At the GGA-PBE level, SmCuS2 [P21/c] shows a ΔE_f of -1.39 eV/atom.
As measured, Fe2O5Sr2 (Ima2) has a formation enthalpy of -509.6 kcal/mol, or -2.455 eV/atom (298 K). At the r2SCAN meta-GGA level, Fe2O5Sr2 [No. 26] shows a ΔE_f of -2.38 eV/atom.
Measurements on VO2 (P42/mnm) find a formation enthalpy of -713 kJ/mol (tetragonal). According to HSE06 hybrid DFT, vanadium dioxide(R) has a ΔE_f of -2.57 eV/atom.
According to r2SCAN meta-GGA, CsSm2CuSe4 [Cmcm] has a ΔE_f of -1.76 eV/atom.
At the r2SCAN+D4 level, AsClHg3S4 [No. 186] shows a ΔE_f of -0.34 eV/atom.
According to r2SCAN meta-GGA, CeMg6Zn3 [No. 191] has a ΔE_f of -0.02 eV/atom.
At the GGA-PBE level, PrZn2 [No. 74] shows a ΔE_f of -0.36 eV/atom.
At the r2SCAN meta-GGA level, CsNiO4P [No. 2] shows a ΔE_f of -2.06 eV/atom.
At the r2SCAN meta-GGA level, B2Co3Sc [No. 191] shows a ΔE_f of -0.46 eV/atom.
At the r2SCAN+rVV10 level, F3KTi [No. 221] shows a ΔE_f of -3.16 eV/atom.
At the r2SCAN+rVV10 level, BiCaClO2 [No. 11] shows a ΔE_f of -2.27 eV/atom.
According to GGA-PBE, BMnW [No. 62] has a ΔE_f of -0.38 eV/atom.
According to GGA-PBE, CoHfSc2 [No. 63] has a ΔE_f of -0.20 eV/atom.
According to r2SCAN meta-GGA, SrAcInO4 [P21/c] (no spin) has a ΔE_f of -2.76 eV/atom.
At the r2SCAN meta-GGA level, CrCuLiO4 [No. 82] shows a ΔE_f of -1.71 eV/atom.
According to r2SCAN meta-GGA, CdN3O6Tl [No. 8] has a ΔE_f of -0.46 eV/atom.
According to GGA-PBE, BiGaO6Te [No. 163] has a ΔE_f of -1.32 eV/atom.
At the r2SCAN meta-GGA level, LiRhSi [P4/nmm] shows a ΔE_f of -0.69 eV/atom.
At the r2SCAN meta-GGA level, F6HgMgRb2 [No. 225] shows a ΔE_f of -2.86 eV/atom.
In the lab, SbTeI (C2/m) shows a formation enthalpy of -55.9 kJ/mol, or -0.193 eV per atom (at 298 K, by electromotive force measurements). According to optB86b-vdW, SbTeI [C2/m] has a ΔE_f of -0.23 eV/atom.
According to r2SCAN+rVV10, Ge2Li4N6Sr3 [No. 12] has a ΔE_f of -0.75 eV/atom.
At the r2SCAN meta-GGA level, SrTiN2 [P4/nmm] shows a ΔE_f of -1.59 eV/atom.
According to r2SCAN meta-GGA, BiGdPd8 [No. 83] has a ΔE_f of -0.42 eV/atom.
At the r2SCAN meta-GGA level, Cs2CuFeH6 [No. 164] shows a ΔE_f of -0.15 eV/atom.